According to DFT-r2SCAN, CoWN2 (P63/mmc) has a calculated band-gap energy of 0.0 eV. According to r2SCAN+rVV10, KSmO2 (R-3m) has a formation energy of -3.0 eV atom⁻¹. According to DFT-PBEsol, SrNiRuB<sub>2</sub> (P4/nmm) has a total magnetic moment per atom of 0.0 Bohr magnetons per atom. At the DFT-HSE06 level, Sc2CI2 (R-3m) shows a calculated minimum direct band gap of 1.93 eV. According to r2SCAN+rVV10, Li<sub>2</sub>RuTe<sub>2</sub> (P-3m1) has a total magnetic moment per atom of 0.0 Bohr magnetons per atom. According to DFT-r2SCAN, GdO(OH) (P2<sub>1</sub>/m) has a formation energy of -2.8 eV atom⁻¹. At the DFT-HSE06 level, CsSrTeCl (P4/nmm) shows a calculated band-gap energy of 2.8 eV. According to r2SCAN+U, LiCrO(SO<sub>4</sub>) (P-1) has a density of 3.36 g/cm3. According to GW (G0W0@r2SCAN), LaLu<sub>2</sub>AcTe<sub>6</sub> (Amm2) has a calculated band-gap energy of 1.1 eV. According to DFT-HSE06, Lu10O11(SeO3)4 (P1) has a calculated minimum direct band gap of 5.15 eV, a density of 7.57 g/cm3 and a ΔE vs. competing phases of 80 meV/atom. At the r2SCAN+U, with Eu²⁺ and U = 5 eV level, EuCO3 (Pnma) shows a position of the lowest unoccupied 4f level (r2SCAN+U) of 13.0 eV and an energy position of the topmost occupied 4f state from r²SCAN+U of 2.3 eV. At the DFT-r2SCAN level, CdZnNCl (P3m1) shows a total magnetic moment per atom of 0.0 Bohr magnetons per atom. At the DFT-HSE06 level, Bi2ZnTiO6 (P4mm) shows a V/N of 14 A^3/atom. According to DFT-r2SCAN, CoMn2Fe3O8 (R-3m) has a total magnetic moment per atom of 0.4 Bohr magnetons per atom. Measurements on ClF3 (P21/c) find a volume of 16.09 Å³/atom (diffraction). According to r2SCAN+rVV10, ClF<sub>3</sub> (C2/m) has a V/N of 14 A^3/atom. According to DFT-r2SCAN, PaGeO<sub>4</sub> (I4<sub>1</sub>/amd) has a total magnetic moment per atom of 0.0 Bohr magnetons per atom. At the DFT-HSE06 level, SO<sub>2</sub>Cl<sub>2</sub> (Fdd2) shows a calculated band-gap energy of 5.5 eV. At the r2SCAN+U level, Ni<sub>10</sub>O<sub>11</sub> (C2/m) shows a calculated band-gap energy of 0.2 eV. According to DFT-r2SCAN, Ta<sub>6</sub>FeNi<sub>2</sub> (I4/mcm) has a density of 15.07 g/cm3, a ΔE vs. competing phases of 24 meV/atom, an E<sub>coh</sub> of 7.02 eV atom⁻¹ and a total DOS at the Fermi energy of 0.92 per eV per atom. According to DFT-r2SCAN, BaMg<sub>15</sub>Se<sub>16</sub> (I-43m) has a total magnetic moment per atom of 0.0 Bohr magnetons per atom. According to DFT-r2SCAN, LaLuO2F2 (P2/c) has a r2SCAN electronic dielectric constant of 3.22. At the r2SCAN+rVV10 level, PbSnMo<sub>2</sub>S<sub>6</sub> (P2) shows a total magnetic moment per atom of 0.0 Bohr magnetons per atom. At the DFT-PBE level, NiMn2O4Br (P4/nmm) shows a calculated band-gap energy of 0.0 eV. According to r2SCAN+rVV10, Mg<sub>3</sub>Mn<sub>2</sub>Cr<sub>2</sub>Se<sub>7</sub> (C2/m) has a calculated band-gap energy of 0.0 eV. According to r2SCAN+U, K<sub>3</sub>CoF<sub>6</sub> (P2/m) has a calculated band-gap energy of 2.5 eV. According to DFT-r2SCAN, LiU<sub>3</sub>O<sub>8</sub> (Amm2) has a formation energy of -3.4 eV atom⁻¹. According to DFT-PBE, Ge5B2O7Te6 (P1) has a V/N of 39 A^3/atom. At the r2SCAN+rVV10 level, PbFCl-type EuBrF shows a calculated band-gap energy of 1.1 eV. According to r2SCAN with independent particles and HSE06's gap, at long wavelengths, LuAgF4 (I4/mcm) (gap: HSE06, wavelength: 589, thickness: 500) has a n(0) (IPA) of 1.61 and an independent-particle birefringence Δn in the long-wavelength limit of 0.007. At the r2SCAN+rVV10 level, Rb<sub>2</sub>OsF<sub>6</sub> (P-3m1) shows a formation energy of -2.6 eV atom⁻¹. At the PBEsol+DMFT at 600 K, paramagnetic level, PbCuO<sub>2</sub> (Imma) (double counting: following, kelvin: 600) shows a largest long-lived local moment of the paramagnet along a single axis from dynamical mean-field theory of 0.8 Bohr magnetons and a largest single-axis instantaneous local moment from dynamical mean-field theory of 0.93 Bohr magnetons. According to rev-vdW-DF2, Mg(OH)Cl (R3m) has a V/N of 13 A^3/atom.